| Crystal | Symmetry | System | Theory | Remark | Result | experimental value |
|---|---|---|---|---|---|---|
| stannite-type copper zinc tin sulfide | - | +0.75% uniaxial deformation along [100] | DFT-PBEsol | - | strain energy per atom 0.170 meV per atom; uniaxial stress (+ tensile, − compressive) 0.380 GPa | - |
| BaAg2SnTe4 | I222 | - | SevenNet-0 (machine-learned potential) | - | bulk modulus B0 24 GPa | - |
| ZnZr3 | Pmm2 | - | DFT-PBEsol | without LO-TO splitting | ω_max(Γ) 182 cm⁻¹ | - |
| Ba4LiAg3P4 | Imm2 | - | AM05 | doubtful | electron effective mass m* 0.43 m_e | - |
| Zn2Mg2SeTe3 | R3m | -1% uniaxial deformation along [11-20] | DFT-HSE06 | - | calculated minimum direct energy gap 2.377 eV; strain energy per atom 0.507 meV per atom; uniaxial stress (+ tensile, − compressive) -0.553 GPa | - |
| Hf2Se4Br3Cl | P1 | - | HSE06+D3(BJ) | doubtful | electron effective mass m* 1.48 m_e | - |
| BaPtInSn2 | Imm2 | -1.6% (001) biaxial strain | rev-vdW-DF2 | - | atomic volume 27.8 Å³/atom | - |
| PtPdAgIn | Pmmm | - | DFT-r2SCAN | - | density of states N(E) averaged over approximately EF ± 0.2 eV 0.214 states/eV per atom; mean Fermi speed 6.400 10⁵ m/s; unscreened plasma energy averaged over polarisation directions 4.641 eV; ⟨ρλ⟩ (orientational average) 19.76 10⁻¹⁶ Ω m² | - |
| NaAlP2S6 | C2 | - | r2SCAN+D3(BJ)-ATM | - | directionally averaged hole effective mass (harmonic mean) 1.365 m_e | - |
| Co3Si | P63/mmc | +3% (10-10) biaxial strain | DFT-HSE06 | without LO-TO splitting | ω_max(Γ) 358 cm⁻¹ | - |
| CeFeGe3 | I4mm | +1% uniaxial deformation along [001] | DFT (LDA) | - | strain energy per atom 0.522 meV per atom; uniaxial stress (+ tensile, − compressive) 1.449 GPa | - |
| RbK2LaCl6 | R3 | +3% uniaxial deformation along [0001] | rSCAN | - | calculated VBM–CBM gap 5.27 eV | - |
| B4N3As | P3m1 | +1.2% (0001) biaxial strain | PET-MAD-S 1.6 (machine-learned potential) | - | strain energy per atom 2.739 meV per atom; avg. in-plane stress (+ = tension) 5.051 GPa | - |
| FeOsRhGe | F-43m | - | SevenNet-0 (machine-learned potential) | without LO-TO splitting | ω_max(Γ) 223 cm⁻¹ | - |
| NaLiHg2I6 | Cm | - | DFT (LDA) | doubtful: it includes the strain energy of another functional's geometry | mixing enthalpy with respect to C2/m NaHgI3 and C2/m LiHgI3 2.744 meV per atom | - |
| SeS (selenium monosulfide) | P1 | - | rVV10 | doubtful: it relaxed to a cell whose proportions differ from the given one's by over 8% | lowest zone-center optical phonon frequency (negative if imaginary) 69.89 cm⁻¹ | - |
| CaPdH6 | R-3m | - | DFT-PBEsol | - | Debye temperature from elastic wave velocities 456.0 K | - |
| CdZnSc4O8 | F-43m | - | DFT-HSE06 | - | calculated VBM–CBM gap 4.79 eV | - |
| YSc5Al4 | P4/mmm | - | DFT-PBEsol | - | bulk resistivity at room temperature 94.3 micro-ohm cm | - |
| monoclinic indium digermanate | - | biaxially strained by +1.5% in the (001) plane, cell otherwise fixed | DFT-r2SCAN | - | calculated VBM–CBM gap 2.48 eV | unstrained In2Ge2O7 (C2/m): band gap = 4.43 eV |
| BaSrSc2S6 | Cm | - | DFT-HSE06 | - | calculated VBM–CBM gap 3.00 eV | - |
| Mg4Zn3Ga | P4/mmm | - | DFT-r2SCAN | - | formation enthalpy -0.08 eV per atom | - |
| MgTiRhIn | F-43m | - | DFT (LDA) | - | C44 76.68 GPa; Poisson's ratio (Hill) 0.367; polycrystalline longitudinal sound velocity 5.094 km/s; polycrystalline transverse sound velocity 2.336 km/s; Debye temperature from elastic wave velocities 312.4 K | - |
| BeH2 (beryllium dihydride) | I-42d | -3.6% uniaxial deformation along [100] | DFT-r2SCAN | - | atomic volume 7.8 Å³/atom | unstrained BeH2 (Ibam): volume = 8.09 Å³/atom (diffraction) |